Calculated properties

r²SCAN gives Cd7MgSe8 (P3m1) a hole effective mass (harmonic mean over directions) of 0.339 mₑ.

GGA-PBEsol predicts that trigonal magnesium zinc oxide MgZn₃O₄ (P3m1, trigonal) (+4.5% uniaxial strain along [0001]) (remark: without LO-TO splitting) has a highest phonon wavenumber at q = 0 (without LO–TO splitting) of 580 1/cm.

GGA-PBE predicts that α-Pt₂Si has a volume per atom of 16 Å3/atom. Experimentally, it has a volume of 15.49 Å³/atom (diffraction).

GGA-PBEsol gives trigonal sodium lithium selenide NaLiSe₂ (P3m1, trigonal) an E_f of -0.8 eV/atom.

GGA-PBE predicts that rhombohedral Zr₂CSi (R3̄m, rhombohedral) has a volume per atom of 16 Å3/atom.

GFN1-xTB (tight binding) gives rhombohedral cobalt palladium silicide Co₃PdSi₄ (R3, rhombohedral) a Hill shear modulus of 54.80 GPa, a Hill-averaged Young's modulus of 147.8 GPa, an elastic stiffness constant C11 of 243.0 GPa, an elastic stiffness constant C12 of 135.7 GPa, an elastic stiffness constant C13 of 125.9 GPa and an elastic stiffness constant C33 of 210.5 GPa.

PBE+U gives orthorhombic strontium cobalt bismuth oxide Sr₂CoBi₂O₆ (Cmmm, orthorhombic) a total magnetic moment per atom of 0.0 μB/atom.

optB88-vdW predicts that hexagonal ZrSiC₂ (P6₃mc, hexagonal) (-1% biaxial strain in the (0001) plane) has a volume per atom of 13 Å3/atom.